First-principles data

compound  space group  system  method  remark  result  experiment
tetragonal Bi4Th3O8S4  I4/mmm  -  r2SCAN+rVV10  -  ρ 8.52 g/cm³; ΔE vs. competing phases 13 meV per atom; E_coh 5.80 eV per atom  -
tetragonal KAg2AsO4  I-42m  -  AFQMC on cohesion (with the RPA's size correction)  -  E_coh (AFQMC) 3.78 eV per atom; fraction of the cohesive energy due to electron correlation 51 %  -
cubic RbRuO3  Pm-3m  -  r2SCAN+rVV10  -  E_f -1.33 eV per atom  -
tetragonal Sc3SiC  P4/mbm  -  PBE  -  net spin moment 0.00 μB per atom  -
orthorhombic manganese oxyhydroxide  Cmc21  -  r2SCAN+U  -  site magnetic moment (max.) 3.33 Bohr magnetons; magnetisation μ0M 0.00 T; energy advantage of parallel spin alignment over the best alternative arrangement -64 meV per magnetic atom  -
monoclinic LiPd2AlO6  C2/m  -  r2SCAN+rVV10  -  ρ 5.28 g/cm³; ΔE vs. competing phases 77 meV per atom; E_coh 4.61 eV per atom  -
rutile iron(II) fluoride  P42/mnm  -  r2SCAN  -  cell volume per atom 12.0 Å^3/atom  volume 12.16 Å³/atom (diffraction)
tetragonal BaYSc2O5  P4/mmm  -  PBE  -  cell volume per atom 14.3 Å^3/atom  -
tetragonal Na3Mn4P4  P4mm  -  r2SCAN  -  net spin moment 0.00 μB per atom  -
La2PdPtGe5As  P4mm  -  r2SCAN  -  E_f -0.76 eV per atom  -
orthorhombic K4Nb3O8F2  Cmmm  nonmagnetic calculation  r2SCAN  -  cell volume per atom 13.9 Å^3/atom  -
rhombohedral RbLuO2  R-3m  -  r2SCAN  -  E_f -2.94 eV per atom  -
orthorhombic LiOsGe  Pnma  -  r2SCAN  -  computed energy band gap 0.00 eV  -
monoclinic Ra2BiCoO6  C2/m  -  r2SCAN+U  -  site magnetic moment (max.) 2.83 Bohr magnetons; magnetisation μ0M 0.00 T; energy advantage of parallel spin alignment over the best alternative arrangement -70 meV per magnetic atom  -
orthorhombic NpNiB4  Pbam  -  PBEsol  the magnetic order is undecided  site magnetic moment (max.) 2.44 Bohr magnetons; magnetisation μ0M 0.59 T; magnitude of the spin polarization at the Fermi level 20 %  -
monoclinic Ra3CuBeO5  P21/m  -  r2SCAN  -  cell volume per atom 19.2 Å^3/atom  -